Calculated properties

wurtzite ZnTe in P63mc, -3% uniaxial strain along [0001], other dimensions held / PBEsol (remark: without LO-TO splitting) / highest zone-center phonon frequency: 197 cm-1; vs lab value: unstrained ZnTe (zinc blende, F-43m): highest zone-centre phonon 177 cm⁻¹ (single crystal, 300 K, off-resonance Raman)
ordered CsCl0.5Br0.5 in P4/mmm, no. 123, -3% biaxial strain parallel to (001) / PBEsol (remark: without LO-TO splitting) / highest zone-center phonon frequency: 107 cm-1
beta-brass (CuZn) in Pm-3m / RPBE (remark: without LO-TO splitting) / highest zone-center phonon frequency: 185 cm-1
cesium gold oxide (CsAuO) in Cmcm, no. 63 / PBE (remark: without LO-TO splitting) / highest zone-center phonon frequency: 506 cm-1
ordered GaP0.5As0.5 in P3m1, no. 156, [11-20]–[1-100] shear strain: +1.5% / PBEsol (remark: without LO-TO splitting) / highest zone-center phonon frequency: 350 cm-1
ordered Sn0.5Si0.5O2 in F-43m, no. 216 / rigid-ion Morse (force field) (remark: without LO-TO splitting) / highest zone-center phonon frequency: 1030 cm-1
KNa2AgO2 in I4mm / MACE-MPA-0+D3(BJ) (machine-learned potential) (remark: without LO-TO splitting) / highest zone-center phonon frequency: 508 cm-1
CdZnTe2 in R3m, -1.5% biaxial strain in the (0001) plane / MACE-MPA-0 (machine-learned potential) (remark: without LO-TO splitting) / highest zone-center phonon frequency: 160 cm-1
Ge5Si in Imm2, no. 44, +1% biaxial strain parallel to (001) / SevenNet-0 (machine-learned potential) (remark: without LO-TO splitting) / highest zone-center phonon frequency: 304 cm-1
In4AlN2Sb3 in R3m, no. 160 / PET-MAD-S 1.6 (machine-learned potential) (remark: without LO-TO splitting) / highest zone-center phonon frequency: 523 cm-1
lanthanum gold gallium antimonide (La2Au4GaSb) in R-3m, no. 166 / PET-MAD-S 1.6 (machine-learned potential) (remark: without LO-TO splitting) / highest zone-center phonon frequency: 147 cm-1
silver lithium antimonide (AgLi2Sb) in Fm-3m, no. 225 / PBEsol (remark: without LO-TO splitting) / highest zone-center phonon frequency: 331 cm-1
S in P3121 / PET-MAD-S 1.6+D3(BJ) (machine-learned potential) (remark: without LO-TO splitting) / highest zone-center phonon frequency: 456 cm-1; vs lab value: S (orthorhombic S8, Fddd): highest zone-centre phonon 470 cm⁻¹ (powder, Raman)
cobalt platinum silicide (CoPt2Si6) in P-3m1, no. 164 / SevenNet-l3i5 (machine-learned potential) (remark: without LO-TO splitting) / highest zone-center phonon frequency: 387 cm-1
β-Si3N4, initial structure: P63 / PBEsol (remark: without LO-TO splitting) / highest zone-center phonon frequency: 1040 cm-1; vs lab value: highest zone-centre phonon 1047 cm⁻¹ (Raman)
calcium tin oxide (CaSnO2) in P4mm, no. 99 / rev-vdW-DF2 (remark: without LO-TO splitting) / highest zone-center phonon frequency: 457 cm-1
Ga2Al2PAs3 in P-4m2, no. 115 / r2SCAN (remark: without LO-TO splitting) / highest zone-center phonon frequency: 427 cm-1
tungsten molybdenum silicide (W2MoSi6) in C222, no. 21, +2.4% biaxial strain parallel to (100) / PET-OMat-S (machine-learned potential) (remark: without LO-TO splitting) / highest zone-center phonon frequency: 387 cm-1
RbKSn2O3 in R-3m, +1% biaxial strain in the (0001) plane / PBEsol (remark: without LO-TO splitting) / highest zone-center phonon frequency: 662 cm-1
ScGaN2 in R-3m / PBE (remark: without LO-TO splitting) / highest zone-center phonon frequency: 619 cm-1
Mg3ZnO4 in Imm2, -1% uniaxial strain along [100] / PBE (remark: without LO-TO splitting) / highest zone-center phonon frequency: 545 cm-1
BaMnWHfO6 in F-43m, no. 216 / CHGNet 0.3.0 (machine-learned potential) (remark: without LO-TO splitting) / highest zone-center phonon frequency: 609 cm-1
inverse perovskite Ti3AlN, under uniaxial strain of +1% in the [110] direction / SevenNet-l3i5 (machine-learned potential) (remark: without LO-TO splitting) / highest zone-center phonon frequency: 510 cm-1
In2PSb in P3m1 / PBE (remark: without LO-TO splitting) / highest zone-center phonon frequency: 279 cm-1